Computed values

1. hexagonal LiCu<sub>6</sub>In [P-6m2]: HSE06 hybrid DFT (remark: without LO-TO splitting) highest zone-center phonon frequency 343 cm⁻¹
2. tetragonal RuPt<sub>3</sub> [I4/mmm]: PET-MAD-S 1.6 (machine-learned potential) volume 15 Å³ per atom
3. NiAs-type scandium monotelluride, +2% uniaxial deformation along [1-100]: HSE06 hybrid DFT computed band gap 0.0 eV
4. monoclinic mercury(II) cyanamide [P2<sub>1</sub>/c], +3% biaxial strain parallel to (010): HSE06+BSE binding energy of the lowest direct exciton 0.629 eV, refractive index at 589 nm with excitons 2.229
5. wurtzite gallium phosphide [P6<sub>3</sub>mc]: DFT-LDA computed smallest direct gap 1.274 eV [observed: GaP (P63mc): band gap 2.19 eV (nanostructure, film, 10 K, photoluminescence excitation)]
6. tetragonal VPtO<sub>4</sub> [I4<sub>1</sub>md]: TASK (remark: not the ground state) largest spin moment on one atom 1.118 μB
7. tetragonal Si<sub>3</sub>Ge<sub>2</sub>Sn [I-4m2], +2.4% uniaxial deformation along [001]: PBEsol on HSE06 bands + SOC (remark: doubtful) electron mobility at 300 K (mean over directions) 668.9 cm²/(V s), electron mobility at 300 K (along the stress) 918.6 cm²/(V s), electron mobility at 300 K (across the stress, on average) 544.1 cm²/(V s), hole mobility at 300 K (mean over directions) 4537 cm²/(V s), hole mobility at 300 K (along the stress) 4345 cm²/(V s), hole mobility at 300 K (across the stress, on average) 4634 cm²/(V s)
8. tetragonal TaAl<sub>5</sub> [P4/mmm]: PET-MAD-S 1.6 (machine-learned potential) volume 16 Å³ per atom
9. AgPtAs [F-43m]: PET-OMat-S (machine-learned potential) lowest optical phonon at the zone centre (negative if imaginary) 118.1 cm⁻¹
10. cubic HfPtNiZn [F-43m], -1% biaxial strain parallel to (111): DFT (PBEsol) volume 15 Å³ per atom
11. tetragonal IrRhPt<sub>10</sub> [I4/mmm], 4.5 GPa: DFT (PBEsol) (remark: without LO-TO splitting) highest zone-center phonon frequency 218 cm⁻¹
12. tetragonal TaPt [P4/nmm]: DFT-LDA volume 16 Å³ per atom